r2SCAN meta-GGA predicts that GaMnPd (P63/mmc) has a cell volume per atom of 14.9 A^3/atom.
r2SCAN+rVV10 gives As2Ti5 (Pnma) (remark: the magnetic order is undecided) a net spin moment of 0.04 μB per atom.
r2SCAN+U gives CoCuO2Rb (P21) a theoretical E_g (direct) of 1.33 eV.
r2SCAN meta-GGA gives HfO5Zn3 (Pca21) a density of 7.02 g/cc, a ΔE vs. competing phases of 41 meV/atom and a cohesive energy of the solid of 5.09 eV per atom.
DFT (PBEsol) gives a (013) slab of FeHfP (Pnma) (spin-paired calculation) a WF of 4.03 eV.
r2SCAN meta-GGA gives RbTlBiF6 (P21/c) a bulk modulus K of 31 GPa.
r2SCAN meta-GGA gives SnTi3 (Pm-3n) a formation energy of -0.34 eV per atom.
r2SCAN+rVV10 gives CN4Ti2 (P-3m1) a cell volume per atom of 13.4 A^3/atom.
r2SCAN meta-GGA gives GdV (P4/nmm) a maximum local magnetic moment of 7.32 μ_B, a J_s of 1.88 T and a magnitude of the spin polarisation P at the Fermi energy of 26 %.
r2SCAN+rVV10 predicts that Au2RuTe3 (Pm) has a formation energy of -0.18 eV per atom.
r2SCAN+rVV10 predicts that GeMn2Se5 (Pm) (remark: the magnetic order is undecided) has a maximum local magnetic moment of 3.46 μ_B, a J_s of 0.42 T, a magnitude of the spin polarisation P at the Fermi energy of 64 % and a min(E_non-FM) − E_FM of 1 meV per magnetic atom.
r2SCAN+rVV10 predicts that GeHgTe (P3m1) has a cell volume per atom of 27.1 A^3/atom.
r2SCAN+rVV10 gives MnTiTe2 (P21/c) a net spin moment of 0.00 μB per atom.
r2SCAN+U predicts that spinel Ni2CoO4 (Fd-3m) has a net spin moment of 0.14 μB per atom.
r2SCAN meta-GGA predicts that TlPr2MnTe5 (C2/m) (remark: 4f moments left out) has a maximum local magnetic moment of 4.32 μ_B and a J_s of 0.00 T.
r2SCAN meta-GGA gives GeO6RuSi (P42nm) a net spin moment of 0.00 μB per atom.
r2SCAN+U gives O6TiW2 (Fdd2) a maximum local magnetic moment of 0.93 μ_B, a J_s of 0.41 T and a min(E_non-FM) − E_FM of 3 meV per magnetic atom.
r2SCAN+rVV10 gives the (010) surface of BaCaAu2As2 (Pnnm) (remark: perhaps lowered by a distortion) a surface energy of 0.78 J m⁻².
r2SCAN meta-GGA gives FeNaO3 (C2/m) a cell volume per atom of 11.1 A^3/atom.
In the lab, CaMnO6Si2 (C2/c) shows a volume of 11.65 Å³/atom (diffraction). r2SCAN+U predicts that clinopyroxene CaMnO6Si2 has a cell volume per atom of 11.6 A^3/atom.
r2SCAN meta-GGA predicts that Sc5Pt2Sb (I4/mcm) (no spin) has a bulk modulus K of 88 GPa.
r2SCAN meta-GGA gives a (0001) slab of AsCdK2Na2Sb (R3m) a surface energy of 0.20 J m⁻².
Experiment gives Bi (R-3m) a volume of 35.07 Å³/atom (78 K, diffraction). r2SCAN+rVV10 predicts that Bi (P-3m1) has a cell volume per atom of 38.2 A^3/atom.
r2SCAN+rVV10 predicts that GeS7Sb2 (P1) has a cell volume per atom of 25.9 A^3/atom.